Calculated properties

PBEsol gives AuIn (space group Imma) a volume of 20.3 Å³/atom. PBE+D3(BJ) gives In<sub>2</sub>SeS (space group P3m1) (at 3 GPa) a volume of 25.6 Å³/atom. PET-OMat-S (machine-learned potential) predicts that GeSi<sub>2</sub>O<sub>6</sub> (space group C222) has a volume of 14.9 Å³/atom. Experimentally, AgSe2NbO7 (Cmcm) has a volume of 14.10 Å³/atom (293 K, diffraction). r2SCAN+D3(BJ) predicts that AgSe2NbO7 (space group Cmcm) has a volume of 13.8 Å³/atom. PET-OMAD-S (machine-learned potential) predicts that PbSi2N4 (space group Cc) has a volume of 11.9 Å³/atom. PBEsol gives AuBiSe<sub>2</sub> (space group R-3m) a volume of 23.3 Å³/atom. PBEsol predicts that SnFeH2 (space group Cmmm) has a volume of 10.0 Å³/atom. PBE gives Nd<sub>3</sub>FeCrSe<sub>7</sub> (space group P6<sub>3</sub>) a volume of 24.8 Å³/atom. PET-MAD-S 1.6 (machine-learned potential) gives Zr2NbN3 (space group P-3m1) (+1% biaxial strain in the (0001) plane) a volume of 11.8 Å³/atom. PBE gives Ga<sub>4</sub>N<sub>3</sub>P (space group P3m1) (ε<sub>biax</sub> = -1.5% in the (10-10) plane) a volume of 13.5 Å³/atom. PW91 gives MoAl (space group R-3m) a volume of 15.7 Å³/atom. PBE+D4 predicts that In<sub>6</sub>PAs<sub>5</sub> (space group Pm) has a volume of 28.3 Å³/atom. PET-OMAD-S (machine-learned potential) predicts that NiAl7 (space group I4/mmm) has a volume of 14.9 Å³/atom. In experiments on SiC (R3m), the volume is 10.35 Å³/atom (diffraction). WC gives carborundum (SiC) (space group Pm) a volume of 10.5 Å³/atom. PBE gives Sn5S2SeTe2 (space group I4mm) (at 6 GPa) a volume of 26.1 Å³/atom. PET-OMat-S+D3(BJ) (machine-learned potential) gives BaMg2P2 (space group P-3m1) (+0.75% biaxial strain in the (0001) plane) a volume of 24.7 Å³/atom. PET-OMat-S (machine-learned potential) gives ScCd2NbO6 (space group P4/mmm) a volume of 13.3 Å³/atom. PET-OMat-S (machine-learned potential) gives In<sub>3</sub>Al<sub>3</sub>N<sub>2</sub>As<sub>4</sub> (space group P3m1) (at 1.5 GPa) a volume of 21.2 Å³/atom. Experimentally, LiFePO4 (Pnma) has a volume of 10.39 Å³/atom (293 K, diffraction). PBE gives lithium iron(II) phosphate (LiFePO<sub>4</sub>) (space group I-4) (non-spin-polarized) a volume of 12.1 Å³/atom. PBE gives Fe<sub>5</sub>Rh<sub>4</sub>Cu (space group P4/m) a volume of 13.3 Å³/atom. PBEsol predicts that HfTi3Si2Ge2 (space group Pm) (at 6 GPa) has a volume of 15.1 Å³/atom. PBE predicts that Co<sub>5</sub>Ru<sub>3</sub> (space group P-6m2) has a volume of 12.2 Å³/atom. PBEsol gives SnGeSi4 (space group Imm2) a volume of 22.6 Å³/atom. As measured, unstrained ZnS (F-43m) has a volume of 20.51 Å³/atom (diffraction). CHGNet 0.3.0 (machine-learned potential) gives sphalerite (zinc monosulfide) (ε<sub>biax</sub> = +0.5% in the (111) plane) a volume of 20.3 Å³/atom. PET-MAD-S 1.6 (machine-learned potential) gives MgZnO2 (space group Pc) a volume of 11.8 Å³/atom. rigid-ion Morse (force field) predicts that Ba<sub>2</sub>CaTi<sub>3</sub>O<sub>9</sub> (space group Cmmm) has a volume of 12.4 Å³/atom. PBE gives beta-lithium aluminide (ε<sub>biax</sub> = +1% in the (111) plane) a volume of 16.4 Å³/atom. PBEsol gives InGa<sub>3</sub>P<sub>4</sub> (space group P3m1) a volume of 21.4 Å³/atom. MACE-MPA-0 (machine-learned potential) gives Ga<sub>2</sub>AlSbAs<sub>2</sub> (space group P3m1) a volume of 25.8 Å³/atom. PBEsol predicts that Cd<sub>2</sub>GeSiO<sub>6</sub> (space group R3) has a volume of 10.8 Å³/atom. r2SCAN+rVV10 gives SiGe (space group P3m1) a volume of 21.3 Å³/atom. As measured, Ge (Fd-3m) has a volume of 22.63 Å³/atom (diffraction). AM05 predicts that diamond-cubic germanium (space group Fd-3m) has a volume of 22.9 Å³/atom.